With DFT-r2SCAN, we obtain for sodium indate (NaInO₂) (space group R3̄m, No. 166) a calculated band gap of 2.71 eV. In the lab, it shows a band gap of 3.9 eV (rhombohedral delafossite, powder, diffuse reflectance spectroscopy).
Calculations on erlichmanite (osmium disulfide) (on the r2SCAN structure) with HSE06 with spin-orbit coupling yield a calculated band gap of 0.67 eV. Measurements on it find an optical gap of 2.0 eV (pyrite, polycrystal).
Calculations on InYBa₂Se₅ (space group Cmc2₁, No. 36) (on the r2SCAN+rVV10 structure) with QSGW yield a calculated band gap of 2.96 eV. As measured, InYBa2Se5 (Cmc21) has a band gap of 2.31 eV (powder, diffuse reflectance).
With an optimally tuned hybrid with spin-orbit coupling, we obtain for Tl₃AsS₄ (space group Pnma, No. 62) (on the r2SCAN+rVV10 structure) a calculated band gap of 2.31 eV. As measured, it has a band gap of 1.8 eV.
With B3LYP, we obtain for cadmium telluromolybdate (CdMoTeO₆) (space group P4̄2₁m, No. 113) (on the r2SCAN+rVV10 structure) a calculated band gap of 4.72 eV. Measurements on it find a band gap of 3.59 eV (tetragonal).
With HSEsol, we obtain for half-Heusler NiTiSb a calculated band gap of 0.00 eV.
Calculations on Cs2AgBiCl6 double perovskite (space group Fm-3m) (on the r2SCAN+rVV10 structure) with PBEsol-1/2 yield a calculated band gap of 3.17 eV. As measured, it has a band gap of 2.77 eV (double perovskite).
With B3LYP, we obtain for CdCl2-type cobalt chloride (space group R3̄m, No. 166) (on the r2SCAN+U+rVV10 structure) (remark: it relaxed far from the starting structure) a calculated band gap of 4.00 eV. Experiment gives it an optical gap of 3.35 eV (single crystal, charge-transfer absorption edge).
Calculations on γ-cesium lead iodide (space group Pnma, No. 62) with vdW-DF2 yield a calculated band gap of 1.98 eV.
With revPBE+D3, we obtain for CrP4 (space group C2/c) a calculated band gap of 0.00 eV.
With r2SCAN0, we obtain for delafossite copper gallium oxide a calculated band gap of 3.58 eV. Experimentally, it has a band gap of 2.55 eV (powder, optical absorption).
With G0W0 from PBE, we obtain for vacancy-ordered double perovskite rubidium hexabromostannate (on the r2SCAN+rVV10 structure) a calculated band gap of 3.19 eV.
Calculations on alpha-cadmium phosphide (space group P4₂/nmc, No. 137) with r2SCAN+D4 yield a calculated band gap of 0.41 eV. When it is measured, the band gap is 0.55 eV (tetragonal, low (cryogenic) temperature).
With G0W0 from r2SCAN, we obtain for barium magnesium tantalate (Ba₃MgTa₂O₉) (space group P3̄m1, No. 164) (on the r2SCAN structure) a calculated band gap of 5.45 eV.
Calculations on scheelite-type BaMoO4 (space group I41/a) (on the r2SCAN structure) with PBE0 yield a calculated band gap of 6.36 eV. As measured, it has an optical gap of 4.5 eV (scheelite, powder, ball-milled 5 h at 500 rpm, crystallite size 24 nm, UV-Vis absorption).
Calculations on rock-salt PbSe (space group Fm-3m) (on the r2SCAN+rVV10 structure) with evGW0 yield a calculated band gap of 0.93 eV. Experimentally, it has a band gap of 0.27 eV (powder, diffuse reflectance).